[DFT-r2SCAN] Pt12Pd3Mn (P4/mmm): V/N = 15.1 Å³/atom
[DFT-r2SCAN] Al4EuS7 (Pmn2_1): V/N = 23.2 Å³/atom
[DFT-r2SCAN] Zn2CuPd4Y (R-3m): V/N = 15.9 Å³/atom
[r2SCAN+U] NaU(SO4)2·H2O (P3_221): V/N = 12.4 Å³/atom [experiment: volume = 12.30 Å³/atom (296 K, diffraction)]
[DFT-r2SCAN] GaIn2Hf9 (P4/mmm): V/N = 20.9 Å³/atom
[DFT-r2SCAN] Ba2SbO2Se2 (I4/mmm): V/N = 23.2 Å³/atom
[DFT-r2SCAN] Sr2BiAmO6 (P21/c): V/N = 15.6 Å³/atom
[DFT-r2SCAN] CuScSi (P6_3/mmc): V/N = 15.9 Å³/atom
[r2SCAN+U] KLi3Mn4F12 (Im-3): V/N = 12.0 Å³/atom
[DFT-r2SCAN] Pd3Cu6Au (P21/m): V/N = 13.2 Å³/atom
[r2SCAN+rVV10] La6GeAs3Cl2 (C2/m): V/N = 28.5 Å³/atom
[r2SCAN+rVV10] In6Cs2Ge3Te14 (P-3m1): V/N = 37.6 Å³/atom [experiment: volume = 37.08 Å³/atom (293 K, diffraction)]
[r2SCAN+rVV10] Bi2Au2Ca (P2_1/m): V/N = 26.7 Å³/atom
[r2SCAN+rVV10] RaBi2O4 (C2/m): V/N = 19.6 Å³/atom
[DFT-r2SCAN] Sn4Rh2Mg (R-3m): V/N = 21.9 Å³/atom
[DFT-r2SCAN] La2RhPtSi4 (Amm2): V/N = 19.2 Å³/atom